Crystal & Symmetry & System & Theory & Remark & Result & lab value \\
\hline
NbTiHf$_2$N$_4$ & Cmmm & - & r2SCAN meta-GGA & - & volume 10.9 Å³/atom & - \\
antifluorite Be$_2$C & - & -1.5% uniaxial strain along [111] & GGA-PBE & - & mean electron effective mass 0.30 m_e & - \\
h-Al$_2$Ti & - & -2.4% biaxial strain in the (001) plane & GGA-PBEsol & - & volume 15.1 Å³/atom & unstrained Al2Ti (Cmmm): volume = 16.09 Å³/atom (diffraction) \\
ordered Sc$_{0.5}$Ga$_{0.5}$N & P4/mmm & - & PET-OMat-S (machine-learned potential) & - & formation energy -0.93 eV/atom & - \\
ordered Ge$_{0.3}$Si$_{0.7}$ & Cm & +2% biaxial strain in the (100) plane, other dimensions held & GGA-PBE & doubtful & energy relative to the unstrained cell 10.29 meV/atom & - \\
SnHfSSe$_3$ & P3m1 & - & PBE+D3(BJ) & - & lowest optical phonon at the zone centre (negative if imaginary) 25.01 cm⁻¹ & - \\
Zr$_2$HfSr$_3$O$_9$ & P4/mmm & +1% uniaxial strain along [001] & GGA-PBEsol & - & calculated band gap 3.35 eV & - \\
Cd$_3$PAs & Cmme & - & AM05 & - & volume 24.6 Å³/atom & - \\